First-principles data

Formula, Space group, System, Theory, Remark, Atomic volume [A^3/atom], observed
TiMn2, P63/mmc, +2.4% biaxial strain in the (0001) plane, r2SCAN meta-GGA, -, 16.1, unstrained TiMn2 (P63/mmc): volume 13.27 Å³/atom (diffraction)
SrRh2, Fd-3m, -, RPBE, -, 20.0, -
ordered Ta0.25Nb0.75S2, P2/m, +2% biaxial strain in the (001) plane, PBE+D3(BJ), -, 19.5, -
Ti2AgCu, P4mm, -, DFT (PBE), -, 15.9, -
Sb2Se2Te, R-3m, +1% biaxial strain in the (0001) plane, PBE+D3(BJ), -, 28.1, unstrained Sb2Se2Te (R3m): volume 28.79 Å³/atom (diffraction)
AlB2-type BaGa2, -, -, DFT (PBE), -, 29.6, -
GeSn4SeTe4, I4mm, -, PET-MAD-S 1.6 (machine-learned potential), -, 30.7, -
SbSe, P63/mmc, -, PET-OMat-S (machine-learned potential), -, 25.9, -
NaBiTe2, P3m1, -, PET-OMat-S (machine-learned potential), -, 42.0, -
LaCo2GeSi, I4mm, -, DFT (PBE), -, 16.7, -
Na3ErV2O8, P21/c, -, PBE+U, -, 14.2, -
clinopyroxene MgGeO3, C2/c, at 3 GPa, DFT (PBE), -, 11.1, "MgGeO3 (C2/c) at ambient pressure: volume 10.88 Å³/atom (293 K, diffraction)"
La3ReO8, Cmcm, -, DFT (PBEsol), -, 13.8, La3ReO8 (P21/m): volume 13.90 Å³/atom (diffraction)
MoS3, Pm-3m, -, DFT (PBEsol), -, 24.8, -
wurtzite ZnSe, P63mc, -, DFT-LDA, -, 21.5, volume 22.39 Å³/atom (diffraction)
ordered In0.5Ga0.5As0.5Sb0.5, R3m, +1% biaxial strain in the (0001) plane, PET-OMat-S (machine-learned potential), -, 30.3, -
ordered MoS0.25Se1.75, Pm, +2% uniaxial strain along [100], rVV10, -, 21.2, -
Au2CuSn, P4mm, -, DFT (PBEsol), -, 17.3, -
NiPt, Pm-3m, -, DFT (PBEsol), -, 12.8, -
Cu3Au-type ScPt3, -, -, DFT (PBEsol), -, 15.4, volume 15.50 Å³/atom (diffraction)
FePS3, C2/m, -, rev-vdW-DF2, not the ground state, 18.8, volume 19.57 Å³/atom (diffraction)
KLuZr2O6, Pmm2, -, DFT (PBE), -, 15.1, -
WMo7N8, P2/m, -0.5% biaxial strain in the (100) plane, SevenNet-0 (machine-learned potential), -, 10.2, -
ZnGeN2, R3m, at 10 GPa, vdW-DF-cx, -, 11.2, ZnGeN2 (Pna21) at ambient pressure: volume 11.40 Å³/atom (diffraction)
CSi2O6, C222, -, SevenNet-l3i5 (machine-learned potential), -, 11.8, -
RuPtGeSi, P21, -, PET-OMat-S (machine-learned potential), -, 14.4, -
BiP, P-6m2, -, DFT (PBEsol), -, 24.2, -
CsKO, F-43m, +1.6% biaxial strain in the (111) plane, PBE+D3(BJ), -, 25.8, -
wurtzite GaP, P63mc, -, GFN1-xTB (tight binding), -, 22.5, GaP (F-43m): volume 20.24 Å³/atom (diffraction)
Ti2N2O, Cmc21, +1% uniaxial strain along [100], DFT (PBEsol), -, 16.3, -
CoAg2Cu, P2/m, -0.8% biaxial strain in the (010) plane, DFT (PBEsol), -, 13.8, -
ZrS3, P21/m, -, SevenNet-0+D3(BJ) (machine-learned potential), -, 20.0, -